Simulation summary

hybrid DFT (HSE06) predicts that TiPr2O5 in Pnma (remark: 4f levels left out) has a calculated direct band gap of 5.26 eV.
r2SCAN+U predicts that CrSnAsO6 in P-31c has a calculated direct band gap of 1.78 eV.
HSE06+D3 predicts that Sn2TeI2 in R-3m has a calculated direct band gap of 1.13 eV, a D_calc of 5.80 g/cm³ and a decomposition energy (negative if stable) of 21 meV/atom.
hybrid DFT (HSE06) predicts that Cu2CdGeSe2S2 in C2 has a calculated direct band gap of 1.23 eV.
HSE06+D3 predicts that Bi4Te3Se3 in R3m has a calculated direct band gap of 0.40 eV, a D_calc of 8.15 g/cm³ and a decomposition energy (negative if stable) of 0 meV/atom.
hybrid DFT (HSE06) predicts that berlinite-type BPO4 has a calculated direct band gap of 9.50 eV.
hybrid DFT (HSE06) predicts that ordered CuAlTe1.5Se0.5 in C2 has a calculated direct band gap of 2.03 eV.
DFT (r2SCAN) predicts that 6H-SrMnO3 in P63/mmc has a calculated direct band gap of 2.00 eV. As measured, SrMnO3 (4H hexagonal perovskite, P63/mmc) has a band gap of 2.5 eV (film, UV-Vis transmission).
hybrid DFT (HSE06) gives InMg2AsN4 in Pmn2_1 a calculated direct band gap of 3.08 eV, a D_calc of 4.81 g/cm³ and a decomposition energy (negative if stable) of 12 meV/atom.
hybrid DFT (HSE06) gives Ca4Co3C5 in P-1 a calculated direct band gap of 0.58 eV.
hybrid DFT (HSE06) gives laihunite (Fe3Si2O8) a calculated direct band gap of 1.43 eV.
HSE06+D3 gives Ga2Mg2SeS4 in P-3m1 a calculated direct band gap of 1.51 eV, a calculated band gap with SOC of 1.36 eV, a D_calc of 3.67 g/cm³ and a decomposition energy (negative if stable) of 38 meV/atom.